AlSnTe₃ [P3̄1m] (+2% biaxial strain in the (0001) plane) was studied in RS-DDH, where its calculated smallest direct gap equals 1.065 eV.
Within DD-RSH-CAM, AlBGa₂P₄ [Amm2] (-1.5% uniaxial strain along [010]) is found to have a calculated smallest direct gap of 1.719 eV.
CdF₆Pb [R3̄] (on the lattice of MgPbF6) was studied in DFT-HSE06, where its calculated smallest direct gap equals 4.529 eV.
Measurements on O2Si (P42/mnm) find an optical gap of 8.75 eV (single crystal, 290 K, optical absorption threshold). O₂Si [Pnma] was studied in DFT-HSE06, where its calculated smallest direct gap equals 8.133 eV.
When I2Sn (layered 2H-PbI2 type (1T) monolayer, P-3m1) is measured, the band gap is 2.9 eV (monolayer, film, scanning tunnelling spectroscopy). I₂Sn [R3̄m] was studied in evGW0@r2SCAN, where its calculated smallest direct gap equals 2.719 eV.
Within DFT-PBEsol, N₃WY [Pm] (+2.4% biaxial strain in the (001) plane, other dimensions held) is found to have a calculated smallest direct gap of 0.938 eV.
Within r2SCAN+rVV10, AsH₄P₃Ra₄ [R3m] is found to have a calculated smallest direct gap of 1.194 eV.
CsI₄In₂Tl [P2/m] (+1% uniaxial strain along [010]) was studied in DFT-HSE06, where its calculated smallest direct gap equals 2.752 eV.
HgPb₂S₅Sn₂ [Cm] (-0.75% biaxial strain in the (010) plane) was studied in WC, where its calculated smallest direct gap equals 0.539 eV.
BrSbSe [P3m1] was studied in PBE0, where its calculated smallest direct gap equals 1.868 eV.
Si₇Sn [P4̄m2] (+1% biaxial strain in the (001) plane, other dimensions held) was studied in DFT (LDA), where its calculated smallest direct gap equals 0.352 eV.
Mg3Al2O6 [R3m] was studied in DFT-HSE06, where its calculated smallest direct gap equals 5.470 eV.
Within DFT-HSE06, AsN₃Nb₂Ta₂ [Pmm2] is found to have a calculated smallest direct gap of 0.783 eV.
Within DD-r2SCANH, orthorhombic perovskite InO₃Y is found to have a calculated smallest direct gap of 5.349 eV.
SrSc2ZrO6 [P-3m1] was studied in DD-r2SCANH, where its calculated smallest direct gap equals 5.871 eV.
In experiments on MgO (rock-salt, Fm-3m) at ambient pressure, the band gap is 7.8 eV (approximate). h-MgO [P63/mmc] (at 4 GPa) was studied in PBEsol+D3, where its calculated smallest direct gap equals 3.497 eV.
Li₃Te₄V [P4̄3m] was studied in DFT-PBEsol, where its calculated smallest direct gap equals 1.096 eV.
Within DFT-HSE06, AgAuCaGeTe₄ [I4̄] is found to have a calculated smallest direct gap of 0.872 eV and a hole mass (harmonic mean over directions) of 0.333 m_e.
Br₂CdCl₂Na₂ [I4/mmm] was studied in DFT-r2SCAN, where its calculated smallest direct gap equals 3.357 eV.
Within N12-SX, CSi₅ [I4̄m2] (+2.25% biaxial strain in the (001) plane, other dimensions held) (remark: doubtful) is found to have a calculated smallest direct gap of 0.271 eV.
BaHfS3 [R-3c] was studied in DFT-HSE06, where its calculated smallest direct gap equals 1.995 eV.
Within DFT-HSE06, Pt3CdO6 [Cmmm] is found to have a calculated smallest direct gap of 1.194 eV.
Experiment gives Ga0.5In0.5Sb (alloy, F-43m) a band gap of 0.43 eV. GaInSb₂ [P3m1] was studied in PBEsol0, where its calculated smallest direct gap equals 0.700 eV.
In experiments on CdO (Fm-3m), the smallest direct gap is 2.28 eV (100 K, thermoreflectance). B1 CdO was studied in DFT-HSE06, where its calculated smallest direct gap equals 2.228 eV.
As measured, unstrained Cu2O (cuprite, Pn-3m) has a band gap of 2.2 eV. Within B3LYP, Cu₂O [Pn3̄m] (+1.5% uniaxial strain along [110]) is found to have a calculated smallest direct gap of 2.496 eV.
Within revM06, Mg₄PbSe₅ [Imm2] (on the lattice of PbCd4Se5) is found to have a calculated smallest direct gap of 3.861 eV.
InAl2As2Sb [P3m1] was studied in MS2, where its calculated smallest direct gap equals 0.863 eV.
Within DFT-HSE06, AuGe₂K [P4/mmm] is found to have a calculated smallest direct gap of 0.886 eV and a hole mass (harmonic mean over directions) of 0.476 m_e.
AlGaN₄Sc₂ [P2/m] (+2% uniaxial strain along [100]) was studied in DFT-HSE06, where its calculated smallest direct gap equals 2.349 eV.
AsCoO₄ [C2/m] (-2.4% biaxial strain in the (100) plane) was studied in r2SCAN+rVV10, where its calculated smallest direct gap equals 2.205 eV.
Within DFT-HSE06, Bi₂O₅Si [Cmc2₁] (-1.5% biaxial strain in the (100) plane, other dimensions held) is found to have a calculated smallest direct gap of 4.168 eV.
Ca₃PbS₆Sn₂ [C2/m] was studied in DFT-HSE06, where its calculated smallest direct gap equals 0.237 eV.